Within rVV10, the tin molybdenum sulfide SnMoS$_{4}$ (space group Amm2, no. 38) (remark: without LO-TO splitting) is found to have a maximum zone-center phonon frequency (no LO-TO splitting) of 362 cm⁻¹.

Within PBEsol, Al1 Ge2 O6 Ta1 (space group Pmm2, no. 25) (remark: without LO-TO splitting) is found to have a maximum zone-center phonon frequency (no LO-TO splitting) of 755 cm⁻¹.

Cd4 Hg1 S4 Te1 (space group Imm2, no. 44) ((001) in-plane biaxial strain of +1%) was studied in r2SCAN (remark: without LO-TO splitting), where its maximum zone-center phonon frequency (no LO-TO splitting) equals 267 cm⁻¹.

Within PET-MAD-S 1.6+D3(BJ) (machine-learned potential), the rubidium lithium hydride Rb$_{4}$LiH$_{5}$ (space group R-3m, no. 166) (remark: without LO-TO splitting) is found to have a maximum zone-center phonon frequency (no LO-TO splitting) of 851 cm⁻¹.

the rubidium thallium indium oxide Rb$_{2}$TlInO$_{4}$ (space group P2/m, no. 10) was studied in PBEsol (remark: without LO-TO splitting), where its maximum zone-center phonon frequency (no LO-TO splitting) equals 448 cm⁻¹.

Within HSE06, HfPt$_{2}$ intermetallic (space group Cmcm, no. 63) (remark: without LO-TO splitting) is found to have a maximum zone-center phonon frequency (no LO-TO splitting) of 162 cm⁻¹.

Within PET-MAD-S 1.6 (machine-learned potential), SrAgSi (space group I-4m2) (remark: without LO-TO splitting) is found to have a maximum zone-center phonon frequency (no LO-TO splitting) of 349 cm⁻¹.

NiGaAl intermetallic (space group F-43m, no. 216) (in the unit cell of CuGaAl) was studied in r2SCAN (remark: without LO-TO splitting), where its maximum zone-center phonon frequency (no LO-TO splitting) equals 261 cm⁻¹.

LiRuAs2O6 (space group R3) was studied in PBEsol (remark: not the ground state; without LO-TO splitting), where its maximum zone-center phonon frequency (no LO-TO splitting) equals 721 cm⁻¹.

Ti$_{2}$AgCu intermetallic (space group P4mm, no. 99) was studied in PET-MAD-S 1.6 (machine-learned potential) (remark: without LO-TO splitting), where its maximum zone-center phonon frequency (no LO-TO splitting) equals 305 cm⁻¹.

Within r2SCAN, AgNi2AlO4 (space group I-42m) (remark: doubtful: the run may have ended in a false, metastable or unconverged electronic or spin state; without LO-TO splitting) is found to have a maximum zone-center phonon frequency (no LO-TO splitting) of 703 cm⁻¹.

Within LDA, the lead oxide PbO (space group Pnma, no. 62) (remark: without LO-TO splitting) is found to have a maximum zone-center phonon frequency (no LO-TO splitting) of 510 cm⁻¹.

Au2 La2 P1 Sb1 (space group P3m1, no. 156) was studied in PBEsol (remark: without LO-TO splitting), where its maximum zone-center phonon frequency (no LO-TO splitting) equals 217 cm⁻¹.

ilmenite-type LiAsO$_{3}$ was studied in PBEsol (remark: without LO-TO splitting), where its maximum zone-center phonon frequency (no LO-TO splitting) equals 714 cm⁻¹.

Within PBEsol, the scandium germanide ScGe (space group Cmcm, no. 63) ((001) in-plane biaxial strain of +1.6%) (remark: without LO-TO splitting) is found to have a maximum zone-center phonon frequency (no LO-TO splitting) of 262 cm⁻¹.

the cesium silver bromide Cs$_{2}$AgBr (space group R3m, no. 160) was studied in PBEsol (remark: without LO-TO splitting), where its maximum zone-center phonon frequency (no LO-TO splitting) equals 78 cm⁻¹.

Li3 O1 P1 Se3 (space group Cm, no. 8) was studied in HSE06 (remark: without LO-TO splitting), where its maximum zone-center phonon frequency (no LO-TO splitting) equals 932 cm⁻¹.

Within r2SCAN, the palladium magnesium oxide Pd$_{3}$MgO$_{6}$ (space group Cmmm, no. 65) (remark: without LO-TO splitting) is found to have a maximum zone-center phonon frequency (no LO-TO splitting) of 729 cm⁻¹.

Ag$_{6}$Ga intermetallic (space group C2/m, no. 12) was studied in MACE-MPA-0 (machine-learned potential) (remark: without LO-TO splitting), where its maximum zone-center phonon frequency (no LO-TO splitting) equals 139 cm⁻¹.

the cesium gold cadmium selenide CsAuCdSe$_{2}$ (space group Cmme, no. 67) ((001) in-plane biaxial strain of -1.5%) was studied in PBEsol (remark: without LO-TO splitting), where its maximum zone-center phonon frequency (no LO-TO splitting) equals 231 cm⁻¹.

Measurements on unstrained CdTe (F-43m) find a highest zone-centre phonon of 141 cm⁻¹ (Raman scattering). the cadmium telluride CdTe (+0.8% [110] uniaxial strain) was studied in bond-order (force field) (remark: without LO-TO splitting), where its maximum zone-center phonon frequency (no LO-TO splitting) equals 184 cm⁻¹.

Cs4Br3I (space group Cmmm) (on the lattice of Fr4Br3I) was studied in r2SCAN (remark: without LO-TO splitting), where its maximum zone-center phonon frequency (no LO-TO splitting) equals 71 cm⁻¹.

In experiments on unstrained MgTe (phase not stated), the zone-centre TO phonon is 235 cm⁻¹ (300 K, Raman spectroscopy). Within r2SCAN, B3 MgTe ((001) in-plane biaxial strain of +0.8%) (remark: without LO-TO splitting) is found to have a maximum zone-center phonon frequency (no LO-TO splitting) of 238 cm⁻¹.

Y$_{2}$ZnAl$_{3}$ intermetallic (space group P3m1, no. 156) was studied in PET-OMAD-S (machine-learned potential) (remark: without LO-TO splitting), where its maximum zone-center phonon frequency (no LO-TO splitting) equals 360 cm⁻¹.